First-principles data

Q: What does GFN1-xTB (tight binding) give for an isolated sheet of PtS2 (under an in-plane biaxial strain of +2.4%)?
A: The lowest q = 0 optical phonon frequency ν_opt (minus sign if imaginary) is 252.4 cm-1.

Q: What does PBEsol give for NbRu2Co [P4/mmm]?
A: The density of states N(E) averaged over approximately E_F ± 0.2 eV is 1.105 states/eV per atom and the average v_F is 3.811 10⁵ m/s.

Task: estimate the GFN1-xTB (tight binding) result for an isolated sheet of W3S5Se (uniaxial strain of +1.5% parallel to the shortest primitive vector).
Answer: strain energy E_s 2.247 meV/atom and in-plane uniaxial stress (+ tensile, − compressive) 1.567 N/m

Task: estimate the r2SCAN+rVV10 result for W2SSe3 [P3m1].
Answer: energy relative to the Pmn21 ordering 3.905 meV/atom

Task: estimate the PBE result for Hf2GeSiO8 [Pm].
Answer: electron effective mass 0.47 mₑ

Task: estimate the revPBE+D3(BJ) result for SnSi7C8 [P3m1] (-1.6% biaxial strain in the (0001) plane).
Answer: computed energy gap 0.65 eV

Task: estimate the PBE+D3(BJ) result for AgCuAs2S2 [Pmn2_1] ((001) in-plane biaxial strain of +0.5%).
Answer: density of states N(E) averaged over approximately E_F ± 0.4 eV 0.098 states/eV per atom

Experiment gives Bi2Se3 (R-3m) a formation enthalpy of -0.2906 eV/atom.
Task: estimate the r²SCAN result for Bi2Se3 [R-3m].
Answer: formation energy from the elements 0.09 eV atom⁻¹

Q: What does PBE give for an isolated sheet of RuOCl2?
A: The computed energy gap is 0.00 eV.

Task: estimate the MACE-MPA-0 (machine-learned potential) result for Ba3ZrNb2O9 [P-3m1] (remark: without LO-TO splitting).
Answer: maximum zone-center phonon frequency (no LO-TO splitting) 563 cm-1

Task: estimate the PBE+U result for InCuO [Pma2].
Answer: computed energy gap 0.00 eV

Task: estimate the PET-OMat-S (machine-learned potential) result for PdAu2In3 [R3m].
Answer: average volume per atom 23.2 Å³/atom

Task: estimate the PET-OMat-S+D3(BJ) (machine-learned potential) result for HfZrO4 [Pc] (under biaxial strain of +3% in the (001) plane, other dimensions fixed).
Answer: strain energy E_s 31.68 meV/atom and average in-plane normal stress (+ tensile, − compressive) 13.44 GPa

Q: What does LDA give for Cd3ZnS4 [P3m1] ((0001) in-plane biaxial strain of +1.2%)?
A: The lattice strain Δd/d_0 of the (0001) planes is -1.011 %.

Measurements on MnPtSb (F-43m) find a volume of 19.81 Å³/atom (diffraction).
Q: What does PBEsol give for MnPtSb [P4_2/mmc]?
A: The average volume per atom is 19.8 Å³/atom.

Measurements on Ni3Sn2S2 (R-3m) find a volume of 16.25 Å³/atom (diffraction).
Q: What does PBE give for shandite-type Ni3Sn2S2 [R-3m]?
A: The average volume per atom is 17.2 Å³/atom.